DFT results

formula & space group & system & measured & functional & magnetic moment [μB per atom] \\
\hline
BaVNiAs$_2$ & I$\bar{4}$m2, #119 & (100) slab, thickness t = 7.9 Å & - & HSE06 & 0.20 \\
Fe2Co & - & (001) film, about 12 Å thick ({110} on the underlying cubic axes) & - & PBEsol & 2.30 \\
MnCo3B2 & Fmm2 & (110) surface, 3.6 Å film & - & r²SCAN & 1.26 \\
Y$_3$IrO$_7$ & Cmcm, #63 & - & - & HSE06 & 0.18 \\
Ca$_2$MnI$_6$ & P$\bar{3}$1m, #162 & isolated sheet, 2L & - & rVV10 & 0.56 \\
CeGa$_2$ & P6/mmm, #191 & (11$\bar{2}$0) slab, thickness t = 4.2 Å & - & HSE06 & 0.55 \\
Rb2RuCl4Br2 & I4/mmm, #139 & (100) facet, 14.2 Å slab & - & LDA & 0.22 \\
TaNi3 & - & (0001) film, about 13 Å thick, with Co for the outermost Ni & - & PBEsol & 0.06 \\
Fe$_8$Zn & I4/mmm, #139 & (110) slab, thickness t = 11.9 Å & - & HSE06 & 2.56 \\
MoFe2Pt3 & P4/mmm & - & - & TM & 1.14 \\
MnFe$_2$Si & Fm$\bar{3}$m, #225 & - & saturation moment per atom = 0.525 μB (magnetization) & r²SCAN & 0.75 \\
Cs$_2$Ni$_3$S$_4$ & Fmmm, #69 & (110) slab, thickness t = 5.0 Å & - & r²SCAN+rVV10 & 0.22 \\